Lattice constant a: theory against experiment

Pt2HgSe3 (P-3m1). Calculations give 7.433 Å with r²SCAN, 7.329 Å with LDA and 7.5 Å with GGA-PBE. Experiment gives 7.348 Å (powder X-ray diffraction).

Li2AgIn (F-43m). Calculations give 6.481 Å with GGA-PBEsol, 6.572 Å with GGA-PBE and 6.535 Å with r²SCAN. Experiment gives 6.572 Å (diffraction) and 6.58 Å (X-ray powder diffraction).

Sc4C3 (I-43d). Calculations give 7.203 Å with r²SCAN and 7.205 Å with HSE. In the lab it is 7.207 Å (anti-Th3P4 type), 7.208 Å (cubic, anti-Th3P4 type, metal-rich side, in equilibrium with Sc2C, diffraction) and 7.207 Å (cubic, anti-Th3P4 type, carbon-rich side, in equilibrium with higher carbide, diffraction).

Pd5CdAs (P4/mmm). Calculations give 4.008 Å with r²SCAN and 4.05 Å with GGA-PBE. In the lab it is 3.976 Å (powder XRD).